DFT results

HSE06+D3(BJ) predicts that C8H18N2S4 (C2/m) has an electron effective mass of 1.45 m_e.

HSE06+D3 gives C₇H₈N₄Te (P2₁) (remark: doubtful) an electron effective mass of 4.74 m_e.

r²SCAN gives Zr₂Ni₁₂Si₇ (P3̄) (-1.2% biaxial strain in the (11-20) plane) a lattice parameter c of 3.502 Å, a mass per unit volume of 7.096 g/cm3, a mean nearest-neighbour distance of 2.307 Å, a shortest center-to-vertex distance in the Ni coordination polyhedron of 2.239 Å, a maximum first-shell bond length around nickel of 2.744 Å and a strain perpendicular to the (112̄0) plane of 1.190 %.

GGA-PBEsol gives Ge₃Sn₂Se₂Te₃ (C2/m) a bulk modulus of 52 GPa.

r²SCAN gives ScNi2Pt2Au (Imm2) (+2.4% biaxial strain in the (001) plane, other dimensions held) a near-Fermi-level density of states (DOS, window half-width ≈ 0.2 eV) of 0.772 states/eV per atom and an avg. in-plane stress (+ = tension) of 8.958 GPa.

HSE predicts that NbMoSiC3 (P3m1) (P3m1 order with 21% unlike pairs) (remark: doubtful: it includes the strain energy of another functional's geometry) has a relative energy taking the P3m1 atomic ordering with 14% unlike-species pairs as zero of 19.77 meV/atom.

LAK gives NbAl₅ (R32) a near-Fermi-level density of states (DOS, window half-width ≈ 0.2 eV) of 0.217 states/eV per atom.

vdW-DF-cx gives LaCuPb (P6₃mc) (+1.5% biaxial strain in the (10-10) plane, other dimensions held) a near-Fermi-level density of states (DOS, window half-width ≈ 0.2 eV) of 0.232 states/eV per atom.

r²SCAN gives TiHf₂NbO₈ (Cm) (+2.4% uniaxial strain along [001]) (remark: doubtful: the average over energy may be far from the value at the Fermi level itself, and can even change the other way) a near-Fermi-level density of states (DOS, window half-width ≈ 0.4 eV) of 0.505 states/eV per atom.

In the lab, CdTe (F-43m) shows a volume of 34.01 Å³/atom (diffraction). r2SCAN+rVV10 gives CdTe (I4/mmm) a volume per atom of 31.9 Å3/atom.

PBEsol+D3(BJ) predicts that HgZnS₂ (R3m) has a volume per atom of 21.6 Å3/atom.

PET-OMat-S (machine-learned potential) predicts that Mg2BiI (P4/mmm) has a volume per atom of 29.5 Å3/atom.

HSE predicts that Th4N2Bi2SO (C222) has a volume per atom of 23.2 Å3/atom.

r²SCAN predicts that Li₂CdSiS₂Se₂ (Pm) has a strong-absorption onset (α = 10 μm⁻¹) of 3.549 eV, a R(589 nm) of 17.22 %, a refractive index at 589 nm of 2.418, an Im(ñ) at 589 nm of 0.000, a refractive index at 193 nm of 2.323 and an Im(ñ) at 193 nm of 1.231.

GGA-PBEsol gives Fe₂PtCo₃Ir₂ (Pmmm) (on the lattice of Fe2PtPd3Ir2) a net magnetic moment μ of 1.54 Bohr magnetons per atom.

revTPSS predicts that HfTi₃Se₈ (C2/m) (at 2 GPa) has a near-Fermi-level density of states (DOS, window half-width ≈ 0.4 eV) of 0.262 states/eV per atom.

HSE predicts that cubic perovskite NaNbO₃ (at 4 GPa) (remark: doubtful) has an electron effective mass of 0.40 m_e.

r2SCAN+D3(BJ) predicts that Sb2STe2 (P2/m) has a median of the optical transition energies of 1.845 eV.

r²SCAN gives ErSc2Ga4 (I4/mmm) a calculated E_gap of 0.00 eV.

B3PW91 gives HfZrO₆ (Pm) a calculated E_gap of 5.71 eV.

r2SCAN+rVV10 gives Pd₂AuTl (P4₂/mmc) (at 6 GPa) a near-Fermi-level density of states (DOS, window half-width ≈ 0.4 eV) of 0.337 states/eV per atom.

HSE12 predicts that Hf₅Co (Cmmm) (on the lattice of Nb5Co) has a calculated E_gap of 0.00 eV.

SCAN predicts that C18H10I2N2 (P21/c) (remark: doubtful: it includes the strain energy of another functional's geometry) has a formation energy of -0.03 eV/atom.

PBEsol+SOC gives MnPd (P4/mmm) (+1% biaxial strain in the (001) plane) (remark: not the ground state) a calculated E_gap of 0.00 eV.

Experiment gives unstrained FeAl (Pm-3m) a band gap of 0 eV (metallic, no gap). PBEsol+DMFT gives B2 FeAl (+2% uniaxial strain along [110]) a calculated E_gap of 0.00 eV.

r²SCAN predicts that Hf₄ZrBN₄ (I4/m) has a unit cell dimension a of 7.272 Å, a lattice parameter c of 4.564 Å, a mass per unit volume of 12.00 g/cm3 and a mean nearest-neighbour distance of 2.248 Å.

When SiO2 (alpha, P3121) is measured, the formation enthalpy is -3.1471 eV/atom (298 K). SCAN+rVV10 gives SiO₂ (I4₁/amd) (started as anatase) a formation energy of -2.94 eV/atom.

GGA-PBEsol gives LaZrN₂ (P4/mmm) an elastic stiffness constant C13 of 97.02 GPa, an elastic stiffness constant C33 of 373.2 GPa, an elastic stiffness constant C44 of 102.7 GPa, a polycrystalline Poisson's ratio ν (Hill average) of 0.256, a v_L (polycrystal) of 6.716 km s⁻¹ and a transverse acoustic velocity v_T in polycrystalline form of 3.844 km s⁻¹.

TASK predicts that AuSb₃O₆ (P2/m) (at 10 GPa) (remark: doubtful) has an electron effective mass of 1.46 m_e.

LDA predicts that C₄H₄GaI₃N₂ (P1̄) (remark: doubtful) has a directionally averaged hole effective mass (harmonic mean) of 2.253 m_e.

WC predicts that Sn₃SeTe₂ (P3̄m1) (-0.5% uniaxial strain along [0001]) has a volume per atom of 29.3 Å3/atom.

GGA-PBEsol predicts that CoAuAg₄Sn₆ (P3̄m1) has a formation energy of -0.05 eV/atom.